{"compound": "SnGe3B12", "space_group": "Ima2", "system": "(110) surface", "method": "r2SCAN", "work function [eV]": 4.42}
{"compound": "LaGa6", "space_group": "P4/mmm", "system": "(201) surface", "method": "r2SCAN", "work function [eV]": 4.06}
{"compound": "Li2Si", "space_group": "Pnma, No. 62", "system": "(100)-oriented surface", "method": "r2SCAN", "work function [eV]": 3.00}
{"compound": "Ta3N", "space_group": "Immm, No. 71", "system": "(103)-oriented surface", "method": "r2SCAN+rVV10", "work function [eV]": 4.01}
{"compound": "KPtSi2P", "space_group": "I4mm, No. 107", "system": "(110)-oriented surface", "method": "PBEsol", "work function [eV]": 3.15}
{"compound": "MgPdAs", "space_group": "F-43m, No. 216", "system": "(100)-oriented surface", "method": "PBEsol", "work function [eV]": 4.32}
{"compound": "cubic Laves phase HfCo2", "system": "(211)-oriented surface", "method": "r2SCAN", "work function [eV]": 4.14}
{"compound": "Co3Ni", "space_group": "P6_3/mmc, No. 194", "system": "(20-21)-oriented surface", "method": "r2SCAN", "work function [eV]": 4.77}
{"compound": "Cs4MgBi2", "space_group": "I4/mcm", "system": "(211) surface", "method": "r2SCAN", "work function [eV]": 1.38}
{"compound": "PtSnO4", "space_group": "Cmmm, No. 65", "system": "(010)-oriented surface", "method": "r2SCAN", "work function [eV]": 6.24}
{"compound": "Rh3Sn2Bi", "space_group": "P6/mmm", "system": "(11-22) surface", "method": "r2SCAN", "work function [eV]": 4.50}
{"compound": "YCoC", "space_group": "Pmmm, No. 47", "system": "(001)-oriented surface", "method": "r2SCAN", "work function [eV]": 2.86}
{"compound": "Hf3RhO", "space_group": "Cmcm, No. 63", "system": "(001)-oriented surface", "method": "PBEsol", "work function [eV]": 3.30}
{"compound": "Li2RuSi3", "space_group": "P63/mmc", "system": "(10-10) surface", "method": "r2SCAN", "work function [eV]": 3.69}
{"compound": "BeAl3", "space_group": "Pm-3m", "system": "(211) surface", "method": "PBEsol", "work function [eV]": 4.20}
{"compound": "BaAu2Ga2", "space_group": "I4/mmm, No. 139", "system": "(112)-oriented surface", "method": "r2SCAN+rVV10", "work function [eV]": 3.34}
{"compound": "BaPt2Au", "space_group": "R-3m, No. 166", "system": "(0001)-oriented surface", "method": "PBEsol", "work function [eV]": 1.79}
{"compound": "LiPtGa", "space_group": "P6_3/mmc, No. 194", "system": "(0001)-oriented surface", "method": "r2SCAN", "work function [eV]": 3.55}
{"compound": "OsGaAl", "space_group": "P3112", "system": "(2-1-11) surface", "method": "r2SCAN", "work function [eV]": 4.69}
{"compound": "Ca2Rh3Sb", "space_group": "R-3m, No. 166", "system": "(01-12)-oriented surface", "method": "r2SCAN", "work function [eV]": 3.66}
{"compound": "CoNi2Si6", "space_group": "Immm, No. 71", "system": "(051)-oriented surface, without spin polarization", "method": "r2SCAN", "work function [eV]": 4.95}
{"compound": "Ni3ZnAlGe5", "space_group": "Immm", "system": "(100) surface, no spin", "method": "r2SCAN", "work function [eV]": 4.66}
{"compound": "Ti3Se4", "space_group": "P6_3/m, No. 176", "system": "(11-20)-oriented surface", "method": "r2SCAN", "work function [eV]": 4.59}
{"compound": "MgCrCo2P2", "space_group": "P2_1/m, No. 11", "system": "(100)-oriented surface", "method": "r2SCAN", "work function [eV]": 4.03}
{"compound": "SrAuAl4", "space_group": "Cmcm, No. 63", "system": "(011)-oriented surface", "method": "r2SCAN", "work function [eV]": 3.36}
{"compound": "Sn2SbO6", "space_group": "P42/mnm", "system": "(110) surface", "method": "r2SCAN", "work function [eV]": 5.05}
{"compound": "CaRuIr", "space_group": "Imma, No. 74", "system": "(011)-oriented surface", "method": "r2SCAN", "work function [eV]": 2.57}
{"compound": "SrCu2Ga8", "space_group": "I4/mmm", "system": "(103) surface", "method": "r2SCAN", "work function [eV]": 3.55}
{"compound": "RuAl3", "space_group": "I4/mmm", "system": "(112) surface", "method": "r2SCAN", "work function [eV]": 4.38}
{"compound": "AgAl3", "space_group": "Pm-3m, No. 221", "system": "(110)-oriented surface", "method": "r2SCAN", "work function [eV]": 4.18}
{"compound": "Nb6RhAl", "space_group": "Pm-3, No. 200", "system": "(221)-oriented surface", "method": "r2SCAN", "work function [eV]": 3.90}
{"compound": "TaC", "space_group": "P63/mmc", "system": "(10-10) surface", "measured": "TaC (Fm-3m): work function 4.38 eV", "method": "r2SCAN", "work function [eV]": 3.86}